DFT results

## ThSb2 in P4/nmm, (100) surface, 6.5 Å film
DFT-PBEsol results
WF: 4.0 eV

## orthorhombic CoPtGeSi in No. 26, (010) facet, 18.1-Å-thick slab
DFT-PBE results
WF: 4.6 eV

## VOCl, neutral oxygen vacancy (Vac_O) in a sheet, supercell of 24 atoms
DFT-r2SCAN results
remark: doubtful
WF: 5.6 eV

## orthorhombic platinum palladium silicide (PtPdSi2) in No. 26, (010) facet, 6.0-Å-thick slab
DFT-PBEsol results
WF: 4.9 eV

## orthorhombic Zr3CN2 in No. 71, (010) facet, 4.6-Å-thick slab
DFT-PBE results
WF: 2.4 eV

## trigonal NiTeSe in No. 156, (11-20) facet, 7.4-Å-thick slab
DFT-PBEsol results
WF: 4.8 eV

## Cr, (111) slab, ~11 Å thick
DFT-PBEsol results
WF: 4.2 eV

## orthorhombic tungsten molybdenum silicide (WMo2Si6) in No. 21, (001) facet, 6.6-Å-thick slab
MS2 results
WF: 4.3 eV

## Li2RhPtGa4 in R-3m, (10-10) surface, 6.3 Å film
AM05 results
WF: 3.9 eV

## monoclinic hafnium zirconium hydride (HfZrH4) in No. 12, (010) facet, 5.3-Å-thick slab
DFT-PBE results
WF: 2.7 eV

## rhombohedral Mg5Au intermetallic in No. 155, (10-10) facet, 4.6-Å-thick slab
DFT-r2SCAN results
WF: 3.6 eV

## PtSn4-type IrSn4, (110) facet, 5.6-Å-thick slab
DFT-PBE results
WF: 4.3 eV

## NiCuAl in P3m1, (11-20) surface, 6.6 Å film
DFT-PBE results
WF: 4.2 eV

## LaCuSbO in P4/nmm, (101) surface, 7.6 Å film
PBE+D3(BJ) results
WF: 2.5 eV

## hafnium carbide (HfC), (001) slab, approximately 12 Å thick, with Nb on the outermost Hf sites
DFT-PBE results
WF: 3.7 eV

## monoclinic HfZrSe3Te in No. 6, 2D sheet, thickness of 3 layers
PBE+D3(BJ) results
WF: 5.0 eV

## hexagonal niobium chromium aluminum carbide (NbCrAlC) in No. 187, (11-20) facet, 7.4-Å-thick slab
DFT-PBEsol results
remark: doubtful
WF: 3.8 eV

## cubic CoAuCuIn intermetallic in No. 216, (110) facet, 6.4-Å-thick slab
AM05 results
remark: doubtful
WF: 4.5 eV

## Hf2Pd intermetallic, (100) slab, ~8 Å thick
DFT-PBEsol results
WF: 3.8 eV

## Ru2Pt in Immm, (010) surface, 3.8 Å film
DFT-r2SCAN results
WF: 5.2 eV

## Au3In intermetallic, (100) slab, approximately 7 Å thick, with Li on the outermost Au sites
DFT (LDA) results
WF: 3.4 eV

## rhombohedral GeSe, 2D sheet, thickness of 3 layers
rev-vdW-DF2 results
remark: doubtful
WF: 3.8 eV
measured: GeSe (Pnma): work function 5.27 eV (photoemission)

## tetragonal hafnium silicide (Hf2Si) in No. 140, (101) facet, 6.0-Å-thick slab
DFT (LDA) results
WF: 3.7 eV

## monoclinic tungsten molybdenum silicide (WMoSi4) in No. 11, (010) facet, 9.1-Å-thick slab
DFT-PBE results
WF: 4.3 eV